Crystal & Symmetry & Case & Method & Remark & Volume [Å³/atom] & experimental value \\
\hline
Y₂CdS₄ & I-42d, tetragonal & - & PET-OMAD-S (machine-learned potential) & - & 23.5 & - \\
HfMo₃N₄ & P2/m, monoclinic & (001) biaxial strain, ε = -1% & MACE-MPA-0 (machine-learned potential) & - & 10.4 & - \\
Cu₂TaNbO₆ & R32, rhombohedral & - & SevenNet-0 (machine-learned potential) & - & 11.4 & - \\
aluminum fluoride & Pm-3m, cubic & (001) biaxial strain, ε = -1% & LDA & - & 11.2 & unstrained AlF3 (R-3c): volume 10.92 Å³/atom (diffraction) \\
Nb6WC2As5 & P3m1 & - & PET-OMAD-S (machine-learned potential) & - & 15.1 & - \\
Sn₉Si₇ & Cm, monoclinic & (001) biaxial strain, ε = +1.2% & r²SCAN & - & 28.5 & - \\
cubic CuRh₂O₄ & - & - & MACE-MPA-0 (machine-learned potential) & - & 11.4 & CuRh2O4 (I41/amd): volume 10.76 Å³/atom (295 K, diffraction) \\
iron(III) niobate & Cmmm, orthorhombic & spin polarization neglected & PBEsol & - & 10.1 & FeNbO4 (P2/c): volume 10.82 Å³/atom (diffraction) \\
sodium hydroxide & Pbcm, orthorhombic & (010) biaxial strain, ε = +1.5% & LDA & doubtful: it relaxed to a cell whose proportions differ from the given one's by over 8% & 8.9 & unstrained NaOH (P21/m): volume 10.98 Å³/atom (diffraction) \\
LuO2 & P4/nmm & - & PBEsol & - & 10.6 & - \\
NbMoSe₄ & Cm, monoclinic & uniaxial strain ε = +0.75% along [100] & rev-vdW-DF2 & - & 21.0 & - \\
Hf3VC2N2 & P3m1 & - & PBEsol & - & 11.4 & - \\
monoclinic zirconia & - & - & r²SCAN & - & 11.8 & volume 11.72 Å³/atom (diffraction) \\
InGa₂N₃ & P3m1, trigonal & - & LDA & - & 12.5 & - \\
Ge₃Si & P6₃mc, hexagonal & (0001) biaxial strain, ε = -0.8% & GFN1-xTB (tight binding) & - & 23.5 & - \\
Mo₂Ru₃ & R-3m, rhombohedral & - & RPBE & - & 14.9 & - \\
B₃PAsSb & P3m1, trigonal & - & PBE & - & 14.7 & - \\
Nb₃W₃Co₆Ag & Cm, monoclinic & - & r²SCAN & - & 13.5 & - \\
CdGa₂Bi₂ & Cmmm, orthorhombic & - & r²SCAN & - & 26.8 & - \\
Hf2TiGeO8 & Cm & -0.5% biaxial strain in the (001) plane & PBEsol & - & 12.9 & - \\
SrPbBiTaO₆ & Cm, monoclinic & - & SevenNet-0 (machine-learned potential) & - & 17.5 & - \\
BaAg₂Se₂ & I4/mmm, tetragonal & (001) biaxial strain, ε = -1% & PBE & - & 25.2 & - \\
In₂Al₂P₃As & R3m, rhombohedral & - & GFN1-xTB (tight binding) & - & 24.0 & - \\
Gd₂Au₂Sn & P4/mbm, tetragonal & - & PBE+U & - & 24.6 & - \\
B₂NP & P-6m2, hexagonal & under an applied pressure of 6 GPa & r²SCAN+rVV10 & - & 11.5 & - \\
silica & P3₁21, trigonal & - & PET-OMAD-S (machine-learned potential) & - & 12.9 & volume 12.54 Å³/atom (diffraction) \\
CaZn₂Ge₂ & P4/nmm, tetragonal & - & PET-OMAD-S (machine-learned potential) & - & 18.7 & CaZn2Ge2 (I4/mmm): volume 19.23 Å³/atom (diffraction) \\
Cd₂SeTe & P-4m2, tetragonal & - & MACE-MPA-0 (machine-learned potential) & - & 33.3 & - \\
PZT 50/50 & P4/mmm, tetragonal & - & PBEsol & - & 13.1 & - \\
Y₂InGaO₆ & P-6m2, hexagonal & - & PET-OMat-S+D3(BJ) (machine-learned potential) & - & 13.4 & - \\
Ga2PAs & R3m & R3m order with 12% unlike pairs & PET-MAD-S 1.6 (machine-learned potential) & - & 21.5 & - \\
Hf₂VCN₂ & Imm2, orthorhombic & (010) biaxial strain, ε = -3% & r²SCAN & not the ground state; doubtful & 10.5 & - \\